At the PBEsol level, a neutral Ta self-interstitial (Ta(i)) in TaNbO5 in Pm (28 atoms per supercell) shows a largest atomic shift in the host crystal of 0.897 Å. According to LDA, Li3PS4 in I-42m has a computed E_gap of 2.7 eV. At the PBEsol level, ZrTaC2 in P4/mmm shows an average DOS within approximately ±0.2 eV of the Fermi level of 0.284 states/eV per atom and a ⟨vF⟩ of 7.512 10⁵ m/s. According to PBE, a La atom occupying a Hg lattice site (La(Hg)) in cubic perovskite CsHgF3 in Pm-3m (substitution level 1/7) has a lattice constant a of 4.737 Å, a ⟨d⟩ from the doped site to its 6 NNs of 2.317 Å and a change in cell volume per atom of 4.198 %. At the HSE06@PBE level, the (10-10) surface of wurtzite ZnO in P63mc (11.4 Å film) shows an ionization energy of 7.4 eV. Measurements on it find an ionisation energy of 7.82 eV ((10-10) face). According to r2SCAN, a neutral Co vacancy (site 2 of 2) in Co3NiSi8 in I4/mmm (24-atom cell, from the pure elements) (remark: doubtful: it includes the strain energy of another functional's geometry) has an E_form of 2.6 eV. At the HSE06 level, the (0001) Te surface in P3_121 (8.0 Å thin film) shows a computed E_gap of 0.0 eV. Measurements on bulk Te (P3121) find a band gap of 0.33 eV (0 K, direct). At the PBE level, the (11-20) ordered Ga0.5In0.5N surface in R-3m (6.3 Å thin film) shows a specific surface energy of 1.1 J m⁻².